AgGaTe2 (space group I-42d) was studied in optB88-vdW, where its energy of formation equals -0.24 eV per atom. Measurements on it find a formation enthalpy of -140.2 kJ/mol.
Zn5SSe2Te2 (space group R3m) was studied in r²SCAN (remark: without LO-TO splitting), where its top optical phonon equals 314 cm⁻¹.
Within optPBE-vdW, NiPtAl2 (space group P4/mmm) is found to have a density of states within about 0.2 eV of the Fermi level of 0.417 states/eV per atom and a mean Fermi velocity of 6.738 10⁵ m/s.
AuAsTe4 (space group C2/m) was studied in HSE, where its energy of formation equals 0.06 eV per atom.
MgYPd4 (space group F-43m) was studied in DFT-LDA, where its energy of formation equals -0.72 eV per atom.
Within BEEF-vdW, Hf3Nb3Au2 (space group R32) is found to have an energy of formation of -0.19 eV per atom.
ScInSb2S6 (space group R3m) was studied in HSE, where its calculated band gap equals 1.16 eV.
NaCdIrH6 (space group F-43m) was studied in GGA-PBEsol, where its energy of formation equals -0.23 eV per atom.
Within r2SCAN+D3(BJ), CsAuH3 (space group I4/mmm) is found to have a static permittivity of 7.4.
Within r²SCAN, CrAu5 (space group Cmmm) (-0.75% biaxial strain in the (001) plane) is found to have a net moment of 0.00 μB per atom.
fcc Ir (space group Fm-3m) (+1.6% uniaxial strain along [110]) was studied in r²SCAN, where its density of states within about 0.2 eV of the Fermi level equals 0.894 states/eV per atom, its mean Fermi velocity equals 8.028 10⁵ m/s, its Drude plasma energy (mean over directions) equals 10.72 eV, its resistivity times mean free path, ρλ (mean over directions) equals 3.733 10⁻¹⁶ Ω m², its energy relative to the unstrained cell equals 6.492 meV/atom and its uniaxial stress, positive in tension equals 9.025 GPa. Measurements on Ir (Fm-3m) find a product of resistivity and mean free path of 3.8 10⁻¹⁶ Ω m² (film, 295 K, by Fuchs' model, Fuchs-Sondheimer fit of resistivity against thickness).
Within revTPSS, TaNi3Al2 (space group P4/mmm) is found to have a volume of 12.4 Å³ per atom.